InAl2NSb2 in Imm2 | PET-MAD-S 1.6 (machine-learned potential) | compression modulus 66 GPa
YZrB4 in P6/mmm | PET-OMat-S (machine-learned potential) | atomic volume 11.1 Å³ per atom
BaSiF6 in R-3m, +2% uniaxial strain along [0001] | HSE06 (remark: without LO-TO splitting) | ω_max(Γ) 717 cm-1
YWO4 in C2/c | OFR2 | density of states within about 0.4 eV of the Fermi energy 0.458 states/eV per atom
Ca4Mg4Sn3Ge in I4mm | LDA | heat of formation -0.57 eV atom⁻¹
BaGeF in R-3m | LDA (remark: doubtful: it includes the strain energy of another functional's geometry) | heat of formation -2.28 eV atom⁻¹
Cu8SF6 in R-3 | AK13 | effective mass of electrons 0.78 m₀
Ca2MnN2 in C2/m | r2SCAN (remark: not the ground state; doubtful: the cell isn't fully relaxed) | heat of formation -0.90 eV atom⁻¹
Nb2V3Al in R-3m, -1.2% biaxial strain in the (11-20) plane | HSE06 | atomic volume 14.9 Å³ per atom
Ca2Pt3Ag in R-3m, on the lattice of Ca2Pt3Cu | r2SCAN | 300 K lattice-scattering resistivity in the basal plane 19.97 μΩ-cm | phonon-limited resistivity along the c axis at 300 K 21.55 μΩ-cm | electron-phonon coupling parameter 0.336 | electronic MFP λ_e (T = 300 K) 7.785 nm
Ni3In in Pm-3m, -1% uniaxial strain along [110] | PBEsol | atomic volume 12.4 Å³ per atom
TiVRu2Si4 in P4/mmm | PBEsol | elastic modulus C33 313.3 GPa | elastic modulus C44 52.94 GPa | Voigt-Reuss-Hill Poisson ratio ν_VRH 0.362 | v_L (polycrystal) 6.628 km s⁻¹ | isotropic aggregate V_S 3.085 km s⁻¹ | θ_D from the mean sound velocity 441.6 K
CdBeSSe in P3m1 | PET-OMat-S (machine-learned potential) | compression modulus 59 GPa
AgCdGaSe3 in Cm | PET-OMat-S (machine-learned potential) | atomic volume 27.2 Å³ per atom
Na3As-type Li3P | PBEsol (remark: without LO-TO splitting) | ω_max(Γ) 492 cm-1
LiBaSb in P-6m2 | rev-vdW-DF2 | θ_D from the mean sound velocity 223.7 K
CaPtIn5 in P4/mmm | r2SCAN | heat of formation -0.50 eV atom⁻¹
PbSe in I4/mmm, at p = 2 GPa | optB88-vdW | atomic volume 29.7 Å³ per atom; vs experimental value: PbSe (Fm-3m) at ambient pressure: volume 28.71 Å³/atom (diffraction)
YCu2Al3 in P6/mmm, strained +1.5% in shear between [0001] and [11-20] | r2SCAN | calculated band gap 0.00 eV
BeZn4SeTe4 in Imm2, -1.5% isotropic strain within the (001) plane | HSE06 | calculated band gap 2.29 eV
CsYW2O8 in P-3m1 | r2SCAN | lowest zone-center optical phonon frequency (negative if imaginary) 37.23 cm-1 | one-third of the trace of the high-frequency dielectric tensor 2.662 | long-wavelength refractive index n_∞ averaged over polarisation directions 1.632 | optical anisotropy Δn (n_e − n_o) -0.036
rhombohedral KNbO3 in R3m, -2% biaxial strain in the (11-20) plane | MGGAC | calculated band gap 2.56 eV
SrCu2 in Fd-3m | PBEsol | heat of formation 0.09 eV atom⁻¹
T′-La2CuO4 in I4/mmm, +2% isotropic strain within the (001) plane | PET-OMAD-S (machine-learned potential) | atomic volume 14.6 Å³ per atom; vs experimental value: unstrained La2CuO4 (Cmce): volume 13.63 Å³/atom (diffraction)
BAl4As5 in I-4 | GFN1-xTB (tight binding) | lowest zone-center optical phonon frequency (negative if imaginary) 79.01 cm-1
AgIrS2 in R-3m | PET-OMat-S (machine-learned potential) | atomic volume 20.0 Å³ per atom
NdFeSi3 in I4mm | PBEsol | lowest zone-center optical phonon frequency (negative if imaginary) 137.2 cm-1
CdZnSeTe in Cc | HSE06 | atomic volume 28.8 Å³ per atom
Zr2SnS3Se3 in P3m1 | DD-RSH-CAM+SOC | calculated band gap 0.70 eV
SnGeS4 in Pc | PET-MAD-S 1.6 (machine-learned potential) | atomic volume 26.0 Å³ per atom
ZnO in F-43m, -1.2% [001] uniaxial strain | PBEsol | lowest zone-center optical phonon frequency (negative if imaginary) 381.0 cm-1
AlB2AsPSb in Cm | HSE06 | atomic volume 17.4 Å³ per atom